DFT results

barium nickelate (BaNiO3) (P63mc), +1.5% uniaxial strain along [11-20] by optB88-vdW (remark: doubtful) → mean atomic volume 13.5 A^3/atom; vs experiment: unstrained BaNiO3 (P63mc): volume 13.20 Å³/atom (diffraction)
Ga7P2As3Sb2 (R3m) by TASK → harmonic average of the effective mass of holes over crystal directions 0.170 m0
ordered CsMgP0.5As0.5 (P4mm) by mBEEF → harmonic average of the effective mass of holes over crystal directions 0.886 m0
SnGe6C (R3m) by r2SCAN → E_form 0.25 eV atom⁻¹
CdZn5S3Se3 (P3m1) by PBEsol+D3 → harmonic average of the effective mass of holes over crystal directions 0.341 m0
Li2Ga (Cmcm), -2% uniaxial strain along [010] by PBEsol (remark: without LO-TO splitting) → highest phonon wavenumber at q = 0 (without LO–TO splitting) 426 cm^-1
CdPb3S2Se2 (Pmm2) by PET-OMAD-S (machine-learned potential) (remark: without LO-TO splitting) → highest phonon wavenumber at q = 0 (without LO–TO splitting) 193 cm^-1
3R-niobium diselenide, +1% biaxial strain in the (0001) plane, other dimensions held by r2SCAN+D3(BJ) → average distance from each atom to its closest neighbor 2.606 angstrom, min. Nb–1NN distance 2.604 angstrom, longest center-to-vertex distance in the Nb coordination polyhedron 2.609 angstrom
KGaSi (P-6m2) by PBEsol (remark: doubtful: two programs disagree under PBEsol) → average lattice thermal conductivity at 300 K 7.450 W m⁻¹ K⁻¹, κ_ph(300 K) perpendicular to the c axis 10.10 W m⁻¹ K⁻¹, κ_ph ∥ c at 300 K 2.161 W m⁻¹ K⁻¹, directionally averaged lattice thermal conductivity at 300 K without isotope scattering 7.838 W m⁻¹ K⁻¹
Ge5SiN8 (R-3m) by GLLB-SC → electron effective mass 0.33 m0
ordered InP0.8Sb0.2 (I-4m2) by evGW0@r2SCAN → calculated band gap 0.77 eV
Ta2Mn3Be (R-3m) by PBEsol → minimum optical phonon frequency ω_min at the Γ point (imaginary modes negative) 119.5 cm^-1